{"formula": "HgAs2O6", "sg": "No. 162", "xc": "GGA-PBE", "lattice constant a [Å]": 4.956, "lattice constant c [Å]": 5.114, "density [g/cm³]": 6.814, "mean distance to the nearest neighbour [Å]": 1.930, "mean distance from As to its 6 nearest neighbours [Å]": 1.869, "measured": "a = 4.84, c = 4.98 Å (PbSb2O6 type)"}
{"formula": "LaMn2Li3", "sg": "No. 191", "xc": "GGA-PBEsol", "lattice constant a [Å]": 5.179, "lattice constant c [Å]": 4.867}
{"formula": "SrCuNiAs2", "sg": "No. 119", "xc": "GGA-PBEsol", "lowest optical phonon at the zone centre (negative if imaginary) [cm⁻¹]": 25.67}
{"formula": "orthorhombic GeS", "sg": "No. 62", "case": "two-dimensional crystal, thickness of 2 layers", "xc": "r2SCAN meta-GGA", "electron affinity [eV]": 3.44, "measured": "GeS (Pnma): electron affinity 4.11 eV (photoemission ionisation energy minus band gap)"}
{"formula": "BiInS3", "case": "Sn substituting for In in a sheet, 1 in 7", "xc": "PET-OMat-S (machine-learned potential)", "substitution energy [eV]": 0.56}
{"formula": "Hf4PtCd", "case": "thin film exposing the (100) face, approximately 12 Å in thickness, {001}-oriented with respect to the parent tetragonal axes", "xc": "r2SCAN meta-GGA", "work function [eV]": 4.25}
{"formula": "Hf3AlN", "sg": "No. 63", "xc": "r2SCAN meta-GGA", "lattice constant a [Å]": 3.303, "lattice constant b [Å]": 11.32, "lattice constant c [Å]": 8.840, "density [g/cm³]": 11.58, "mean distance to the nearest neighbour [Å]": 2.359, "mean distance from N to its 6 nearest neighbours [Å]": 2.241, "measured": "Hf3AlN (phase not stated): density 11.2 g/cm³ (ceramic)"}
{"formula": "hexagonal La2O3", "sg": "No. 164", "case": "(0001) face, film 12.4 angstroms in thickness", "xc": "GGA-PBE", "surface energy [J/m2]": 0.63}